First-principles data

SrNi4SbAs2 in P4/mmm, neutral Ni_As center, 32-atom cell by HSE06 => density of electronic states g(E) within roughly 0.4 eV on either side of the Fermi level 0.530 states/eV per atom
Ta5Ti3C8 in R3m by N12 => density of electronic states g(E) within roughly 0.4 eV on either side of the Fermi level 0.300 states/eV per atom
HfP2S6 in Fdd2, As_P center, 1 in 8 by RS-DDH => calculated widest band gap in the vicinity of the Fermi level 3.582 eV, calculated ε(lowest unoccupied) − ε(highest occupied) 3.582 eV
Mg6AuZn in I4/mmm by MACE-MPA-0 (machine-learned potential) => isotropic shear modulus μ (Hill approximation) 17.43 GPa, Young's modulus (Voigt–Reuss–Hill average) 46.12 GPa, C11 73.14 GPa, C12 17.92 GPa, C13 40.22 GPa, C33 48.46 GPa
SnAu2F8 in P-1, free-standing 2D crystal, 1 layer by LDA => EA 7.33 eV
Ga5N2P3 in Imm2, (100) face, 7.1 Å film by HSE06 => ionization energy 5.96 eV
Ba2Cd2Sb3 in C2/m by r2SCAN => a 18.28 Å, unit cell dimension b 4.873 Å, cell parameter along the c axis 13.53 Å [experiment: a = 18.072, b = 4.824, c = 13.403 Å (170 K, X-ray diffraction, on the paper's own axes)]
L12 AuCu3, (311) face, 6.7 Å film by HSE06 => calculated band gap 0.00 eV [experiment: bulk AuCu3 (Pm-3m): band gap = 0 eV (a metal, no gap)]